{"formula": "trigonal Al10CrW", "sg": "P312", "case": "Ge_Al (site 2 of 5), substituted fraction x = 1/30", "xc": "rev-vdW-DF2", "remark": "doubtful: it includes the strain energy of another functional's geometry", "substitution energy [eV]": 0.7}
{"formula": "orthorhombic Ni3CoZr2Si4", "sg": "C222", "xc": "r2SCAN+rVV10", "density of states N(E) averaged over approximately EF ± 0.4 eV [states/eV per atom]": 0.462, "spin polarisation in the vicinity of the Fermi level [%]": 0.42, "max. atomic spin moment ms [Bohr magnetons]": 1.038}
{"formula": "1T-TiSe2", "sg": "P-3m1", "xc": "rSCAN", "remark": "doubtful: it includes the strain energy of another functional's geometry", "ΔHf [eV per atom]": -1.3}
{"formula": "orthorhombic TiGeSi", "sg": "Fdd2", "case": "(010) slab, 4.3 Å thick", "xc": "RPBE", "remark": "doubtful: it includes the strain energy of another functional's geometry", "surface energy [J/m^2]": 1.4}
{"formula": "rock-salt ZrN", "sg": "Fm-3m", "xc": "revPBE", "density of states N(E) averaged over approximately EF ± 0.2 eV [states/eV per atom]": 0.334, "average Fermi velocity [10⁵ m/s]": 10.16}
{"formula": "orthorhombic PtCeSi2", "sg": "Cmcm", "xc": "PBE", "spin polarisation in the vicinity of the Fermi level [%]": 49.11, "max. atomic spin moment ms [Bohr magnetons]": 0.348, "experiment": "ordered moment = 0.45 μB (CeNiGe2-type orthorhombic, powder, for Ce, 0.3 K, neutron diffraction)"}
{"formula": "monoclinic Bi3SbS2Te4", "sg": "Cm", "case": "(010) slab, 4.2 Å thick", "xc": "LDA", "average nearest-neighbor distance ⟨dNN⟩ [angstrom]": 2.650, "separation of the film's two opposite outermost atomic planes [angstrom]": 4.196, "shortest interatomic contact [angstrom]": 2.452}
{"formula": "orthorhombic AlGa2P3", "sg": "Imm2", "case": "(100) slab, 5.8 Å thick", "xc": "LDA", "EA [eV]": 5.3}
{"formula": "CsIO3", "sg": "R3m", "case": "P substituting for O, 1 in 27", "xc": "r2SCAN+D4", "total spin moment ms of the cell [Bohr magnetons]": 1, "max. atomic spin moment ms [Bohr magnetons]": 0.408}
{"formula": "VOCl", "case": "v_O^{×} in a sheet, 24-atom host supercell", "xc": "LDA", "remark": "doubtful", "work function [eV]": 5.3}
{"formula": "tetragonal Al4Ni2CoPt", "sg": "P4mm", "xc": "PBE", "density [g/cc]": 7.863, "average nearest-neighbor distance ⟨dNN⟩ [angstrom]": 2.518, "lattice parameter a [angstrom]": 2.914, "c-axis lattice parameter [angstrom]": 11.92, "Ni–neighbour distance averaged over the 8 closest atoms [angstrom]": 2.511, "Co–neighbour distance averaged over the 8 closest atoms [angstrom]": 2.485}
{"formula": "monoclinic ordered W0.5Mo0.5", "sg": "P21/m", "xc": "PBE", "lattice parameter a [angstrom]": 2.747, "unit-cell parameter b [angstrom]": 4.480, "c-axis lattice parameter [angstrom]": 5.263, "density [g/cc]": 14.57, "average nearest-neighbor distance ⟨dNN⟩ [angstrom]": 2.743, "conventional unit-cell parameter β [°]": 100.0}
{"formula": "Hf2ZrTa3N6", "sg": "P3m1", "xc": "LDA", "density of states N(E) averaged over approximately EF ± 0.4 eV [states/eV per atom]": 0.298}
{"formula": "orthorhombic AlGa2YN4", "sg": "Cmm2", "xc": "MACE-MPA-0+D3(BJ) (machine-learned potential)", "Debye temperature from elastic constants [K]": 455.3}
{"formula": "monoclinic TiWO4", "sg": "P21/c", "case": "(001) slab, 5.0 Å thick", "xc": "PET-MAD-S 1.6 (machine-learned potential)", "surface energy [J/m^2]": 1.2}
{"formula": "TiNiSi", "sg": "F-43m", "xc": "PBEsol", "ΔHf [eV per atom]": -0.8}